[PBEsol] Co2ScSi2 (I4/mmm): atomic volume = 13.2 Å^3/atom
[PBEsol] FeB-type TiSi, biaxially strained by +1% in the (001) plane: atomic volume = 14.7 Å^3/atom
[PET-MAD-S 1.6 (machine-learned potential)] Al2PSb (R3m), +1.6% biaxial strain in the (0001) plane: atomic volume = 25.4 Å^3/atom
[vdW-DF-C09] orthorhombic ordered TaAs0.5P0.5 (Imm2), biaxially strained by -3% in the (001) plane: atomic volume = 16.0 Å^3/atom
[PBEsol] MgCu2-type Al2La, external pressure of 1.5 GPa: atomic volume = 21.4 Å^3/atom
[PBE] rhombohedral ordered PbS0.5Se0.5 (R-3m): atomic volume = 28.5 Å^3/atom
[PBEsol] cubic CuMgN (F-43m): atomic volume = 11.0 Å^3/atom
[GFN1-xTB (tight binding)] trigonal In3PAs2 (P3m1): atomic volume = 27.5 Å^3/atom
[PBE] cubic Ba2BiTaO6 (Fm-3m), +1% uniaxial strain along [111]: atomic volume = 16.5 Å^3/atom
[EAM (force field)] eta2-CuAl, +1.5% uniaxial deformation along [001]: atomic volume = 13.5 Å^3/atom [expt.: unstrained CuAl (C2/m): volume 14.03 Å³/atom (diffraction)]
[BLYP] Ni2AuSn (Fm-3m): atomic volume = 16.0 Å^3/atom
[r2SCAN] trigonal ordered In0.75Ga0.25P (P3m1), +2% uniaxial deformation along [1-100]: atomic volume = 24.6 Å^3/atom
[PBE] PrCrSe3 (Pnma): atomic volume = 22.3 Å^3/atom
[PBEsol] orthorhombic Co3RhRu4 (Pmm2), biaxially strained by +2% in the (001) plane: atomic volume = 12.5 Å^3/atom
[rVV10] trigonal SnAsBr (P3m1): atomic volume = 29.3 Å^3/atom
[r2SCAN] tetragonal ordered HgSe0.25S0.25Te0.5 (P4/mmm): atomic volume = 25.5 Å^3/atom
[PET-OMat-S (machine-learned potential)] Zn3S4 (Fd-3m): atomic volume = 19.0 Å^3/atom
[LDA] orthorhombic CaSrSbI (Pmmm): atomic volume = 33.1 Å^3/atom
[SevenNet-0 (machine-learned potential)] zinc blende BP: atomic volume = 11.6 Å^3/atom [expt.: volume 11.68 Å³/atom (diffraction)]
[optB88-vdW] WMoS2Se2 (P3m1): atomic volume = 20.0 Å^3/atom
[PBE+D3] orthorhombic As (Cmce): atomic volume = 23.4 Å^3/atom [expt.: volume 22.43 Å³/atom (diffraction)]
[MACE-MPA-0 (machine-learned potential)] Pd6GeSi2 (P-6): atomic volume = 14.8 Å^3/atom
[MACE-MPA-0 (machine-learned potential)] orthorhombic Ti2PbCaO6 (Amm2): atomic volume = 13.5 Å^3/atom
[GFN1-xTB (tight binding)] 8H-SiC (P63mc), +0.5% uniaxial strain along [1-100]: atomic volume = 11.3 Å^3/atom [expt.: unstrained SiC (8-layer polytype, P63mc): volume 10.34 Å³/atom (diffraction)]
[PET-MAD-S 1.6 (machine-learned potential)] trigonal AlGaBN3 (P3m1), external pressure of 3 GPa: atomic volume = 9.1 Å^3/atom
[PBE+D3] hexagonal AlBSb2 (P-6m2): atomic volume = 31.5 Å^3/atom
[PBEsol] orthorhombic BaF2 (Pnma): atomic volume = 17.6 Å^3/atom [expt.: BaF2 (Fm-3m): volume 19.86 Å³/atom (diffraction)]
[r²SCAN+D3(BJ)] HfSn3S8 (C2/m), +1.5% biaxial strain in the (100) plane: atomic volume = 23.3 Å^3/atom
[MACE-MPA-0 (machine-learned potential)] rhombohedral GeBiSbTe4 (R3m), biaxially strained by -1% in the (0001) plane: atomic volume = 31.1 Å^3/atom
[PET-OMat-S (machine-learned potential)] CrVO4-type PVO4 (Cmcm), -1.2% uniaxial strain along [100] (remark: not the ground state): atomic volume = 11.3 Å^3/atom [expt.: unstrained PVO4 (Cmcm): volume 10.65 Å³/atom (diffraction)]
[PET-OMAD-S (machine-learned potential)] tetragonal TiOF2 (P4/mmm), external pressure of 6 GPa: atomic volume = 13.3 Å^3/atom
[SevenNet-0 (machine-learned potential)] BAl5As6 (Pmm2): atomic volume = 21.8 Å^3/atom